PBEsol predicts that ordered SrTe₀.₂₅Se₀.₇₅ (I4/mmm) has a formation energy of -1.96 eV per atom.
HSE06 gives BiMgPb₂Sb (Cmc2₁) (using the Ca₂MgSbBi cell parameters) a calculated bandgap of 0.00 eV.
EAM (force field) predicts that AlAu₅ (P4/mmm) ((001) in-plane biaxial strain of +1.6%) has an energy difference ΔE with respect to the unstrained lattice of 1.831 meV/atom and a direction-averaged in-plane stress σip (positive for tension) of 1.170 GPa.
vdW-DF3-opt2 gives La₆Pb₂Sn (Amm2) (using the La₆GePb₂ cell parameters) a density of states within about 0.2 eV of the Fermi energy of 1.011 states/eV per atom.
SOGGA predicts that I₆K₂NaU (Fm3̄m) has a magnetization M of 0.30 μB per atom.
HSE06+BSE gives PbC₂O₄ (lead oxalate) (C2/c) ((010) in-plane biaxial strain of +0.8%) an exciton binding energy (lowest direct state) of 1.571 eV and a n_BSE(589 nm) of 2.076.
PET-MAD-S 1.6 (machine-learned potential) predicts that Al₃Mg₂Rh (R3̄m) has an average volume per atom of 16.7 Å3/atom.
PBEsol predicts that Ru2CoNiSi4 (Cmmm) (+1% biaxial strain in the (010) plane) (remark: doubtful: the average over energy may be far from the value at the Fermi level itself, and can even change the other way) has a density of states within about 0.2 eV of the Fermi energy of 0.658 states/eV per atom.
HSE06 predicts that La₂O₆SnSr (R3) (+2% equibiaxial strain in (0001), other strain components zero) (remark: doubtful) has a hole effective mass (harmonic mean over directions) of 1.735 m_e.
In the lab, unstrained WC (P-6m2) shows a band gap of 0 eV (a metal, no gap). HSEsol predicts that hexagonal tungsten carbide (+1.2% [11̄00] uniaxial strain) has a calculated bandgap of 0.00 eV.
EAM (force field) gives Cu2Al3 (I4/mmm) an average volume per atom of 15.0 Å3/atom.
LDA predicts that KAuSe (Cmcm) (remark: doubtful: it relaxed to a cell whose proportions differ from the given one's by over 8%) has an electron band mass of 0.33 m_e.
PBEsol+SOC gives Ni₂Si₂U (I4/mmm) a density of states within about 0.4 eV of the Fermi energy of 1.434 states/eV per atom, a largest atomic spin magnetic moment of 1.267 Bohr magnetons and a largest orbital moment magnitude on any atom of 1.899 Bohr magnetons.
MS2 predicts that SbGaO2Se (P4mm) has a hole effective mass (harmonic mean over directions) of 0.680 m_e.
r2SCAN predicts that MoPd₄Ti (C2/m) has a bulk elastic modulus of 211 GPa.
Measurements on unstrained Ca2GeO4 (Pnma) find a volume of 14.46 Å³/atom (295 K, diffraction). HSE06 gives K2NiF4-type calcium orthogermanate ((001) in-plane biaxial strain of +1.5%) an average volume per atom of 11.9 Å3/atom.
HSE06 gives Be₂BiGe₂P₃ (C2) a formation energy of -0.13 eV per atom.
PBEsol gives Bi₂O₂Te (bismuth oxytelluride) (I4/mmm) (+2.4% equibiaxial strain in (100), other strain components zero) a density of states within about 0.2 eV of the Fermi energy of 0.065 states/eV per atom, an energy difference ΔE with respect to the unstrained lattice of 10.80 meV/atom and a direction-averaged in-plane stress σip (positive for tension) of 3.686 GPa.
CHGNet 0.3.0 (machine-learned potential) gives ZnZrF₆ (zinc hexafluorozirconate) (R3̄) an average volume per atom of 16.8 Å3/atom.
r2SCAN gives hR24-WB3 (R-3m) a density of states within about 0.2 eV of the Fermi energy of 0.094 states/eV per atom.
r2SCAN gives BiRuTi₆ (Pm3̄) (pressure: 6 GPa) (remark: doubtful: the average over energy may be far from the value at the Fermi level itself, and can even change the other way) a density of states within about 0.2 eV of the Fermi energy of 1.186 states/eV per atom.
r2SCAN gives Ag₂BaSe₂SiTe₂ (Fmm2) (+3% [001] uniaxial strain) an energy difference ΔE with respect to the unstrained lattice of 1.745 meV/atom and a uniaxial stress σ (positive in tension) of 0.640 GPa.
HSE06 predicts that La2NiAlO6 (R-3) (spins alternating (0001) planes) has a density of states within about 0.4 eV of the Fermi energy of 0.189 states/eV per atom and a largest atomic spin magnetic moment of 1.183 Bohr magnetons.
PET-MAD-S 1.6 (machine-learned potential) predicts that HgPb₃S₄ (P4/mmm) (remark: without LO-TO splitting) has a top zone-centre optical mode of 250 cm⁻¹.